Calculated properties

| crystal | space group | case | theory | remark | top optical phonon [cm⁻¹] | measured |
|---|---|---|---|---|---|---|
| rhombohedral BiCl6InK2 | R3, No. 146 | [11-20]–[0001] shear strain: +2.25% | r²SCAN | without LO-TO splitting | 242 | - |
| monoclinic C2CoN2S2 | C2/m, No. 12 | under an applied pressure of 0.5 GPa | rVV10 | doubtful; without LO-TO splitting | 2115 | - |
| monoclinic Nb2PtTa2 | Cm, No. 8 | +1.2% [010] uniaxial strain | r²SCAN | without LO-TO splitting | 238 | - |
| cubic LaN4Sc3 | P-43m, No. 215 | - | PBEsol | without LO-TO splitting | 582 | - |
| monoclinic Co4LuY3 | Cm, No. 8 | - | PBEsol | without LO-TO splitting | 266 | - |
| orthorhombic Cu3PtRh2 | Amm2, No. 38 | [100]–[010] shear strain: +6.75% | r²SCAN | without LO-TO splitting | 249 | - |
| cubic BaO3Zr | Pm-3m, No. 221 | - | PBEsol | without LO-TO splitting | 502 | highest zone-centre phonon 516 cm⁻¹ (cubic perovskite, single crystal, infrared reflectivity with Kramers-Kronig analysis) |
| Sr2ScNbO6 | Fm-3m | on the lattice of Ba2ScNbO6 | N12 | without LO-TO splitting | 797 | - |
| cubic Na2O6OsSr | Fm-3m, No. 225 | - | PBEsol | without LO-TO splitting | 863 | - |
| LaH2I | P-3m1 | +3.6% shear strain between [11-20] and [0001] | HSE06+D3 | without LO-TO splitting | 1061 | - |
| TiAl3-type Ni3Ta | - | - | EAM (force field) | without LO-TO splitting | 293 | - |
| monoclinic SSe3Sn2 | C2, No. 5 | - | PET-OMat-S (machine-learned potential) | without LO-TO splitting | 312 | - |
| orthorhombic S2Se2TeZn5 | Imm2, No. 44 | - | r²SCAN | without LO-TO splitting | 308 | - |
| Zr4TiVN6 | P3m1 | - | PBEsol | without LO-TO splitting | 567 | - |
| tetragonal CSi4 | I-4m2, No. 119 | - | r²SCAN | without LO-TO splitting | 654 | - |
| monoclinic Cs2GaO4Sc | P2/m, No. 10 | - | PBEsol | without LO-TO splitting | 512 | - |
| tetragonal AgLu2Pd | P4/mmm, No. 123 | under uniaxial strain of +1.5% in the [110] direction, other dimensions fixed | HSE06 | without LO-TO splitting | 124 | - |
| rhombohedral BaRu2Sn | R-3m, No. 166 | - | MACE-MPA-0 (machine-learned potential) | without LO-TO splitting | 236 | - |
| orthorhombic OTi2Zr | Cmmm, No. 65 | - | HSE06 | without LO-TO splitting | 543 | - |
| trigonal Al2AsGa2P3 | P3m1, No. 156 | - | r²SCAN | without LO-TO splitting | 451 | - |
| SiGe7 | P-4m2 | at 8 GPa | HSE06 | without LO-TO splitting | 439 | - |
| monoclinic H2RbSn | C2, No. 5 | with the lattice vectors of RbGeH2 | r²SCAN | without LO-TO splitting | 1624 | - |
| CsAuCaTe2 | Cmme | - | SevenNet-0 (machine-learned potential) | without LO-TO splitting | 181 | - |
| rhombohedral HgLiN | R3m, No. 160 | - | PET-OMat-S (machine-learned potential) | without LO-TO splitting | 1797 | - |